Simulation summary

According to DFT (LDA), S9Sb8Se3 (Pm) has a hole mass (harmonic mean over directions) of 0.868 m_e.
According to DFT (LDA), a sheet of ZrAsBr (P3m1) (3 layers) (remark: doubtful) has a hole mass (harmonic mean over directions) of 0.831 m_e.
According to DFT-PBE, Br2CsI2K3 (I4/mmm) (remark: doubtful) has a hole mass (harmonic mean over directions) of 1.095 m_e.
At the PBE+D3 level, MgO4SiZn (Imma) shows a hole mass (harmonic mean over directions) of 1.140 m_e.
According to DFT-PBE, AlIn3N10Sc6 (Pm) has a hole mass (harmonic mean over directions) of 0.627 m_e.
According to DFT (LDA), In4AlGaSe3S3 (Cm) has a hole mass (harmonic mean over directions) of 0.393 m_e.
According to r2SCAN+D3(BJ), a 2D form of MoSe4W (Pmma) (2 layers) has a hole mass (harmonic mean over directions) of 1.284 m_e.
At the DFT (LDA) level, rhombohedral S2W shows a hole mass (harmonic mean over directions) of 0.576 m_e. In experiments on S2W (single layer, P63/mmc), the hole mass is 0.4 m_e (monolayer, film, 110 K, ARPES).
According to DFT-PBE, a 2D form of S2Se4Sn3 (R3) (2 layers) has a hole mass (harmonic mean over directions) of 0.420 m_e.
At the DFT-PBEsol level, Al2GaLi3O6 (C2/m) shows a hole mass (harmonic mean over directions) of 1.323 m_e and an energy of mixing from LiAlO2 and LiGaO2 in the R-3m structure of 7.521 meV/atom.
At the PW91 level, AsK4PZn (R3m) (remark: doubtful) shows a hole mass (harmonic mean over directions) of 2.277 m_e.
At the DFT-PBEsol level, a 2D form of Hf3S5Se (R3) (1 layer) shows a hole mass (harmonic mean over directions) of 0.234 m_e.